Calculated properties

Formula; Symmetry; Case; Functional; Mean atomic volume [Å³/atom]; experiment
ZnCdO2; P3m1; (0001)-plane biaxial strain: -2.25%; PET-OMAD-S (machine-learned potential); 13.5; -
Ca3AsPO8; R3m; -; PBEsol; 12.0; -
Pd2PbO3; Cmmm; at 12 GPa; r²SCAN; 13.0; -
Sn6PdAu5; P-3m1; -; SevenNet-0 (machine-learned potential); 23.4; -
ScGe2InTe5; P3m1; -; rVV10; 30.3; -
PtW; Pmma; (100)-plane biaxial strain: -2%; EAM (force field); 16.4; -
face-centered cubic Au; -; -; r²SCAN; 17.6; volume 16.96 Å³/atom (diffraction)
CuCoZr2; Pm; +1.5% uniaxial deformation along [001]; PBEsol; 16.4; -
Al2TaTi; I4/mmm; -; PET-OMat-S (machine-learned potential); 16.4; -
cubic Na3SbSe4; -; -; PBE; 26.9; volume 26.38 Å³/atom (diffraction)
TiSi; Cmmm; -; r²SCAN; 14.4; -
RhVHf2; Cmmm; -; PBEsol; 17.1; -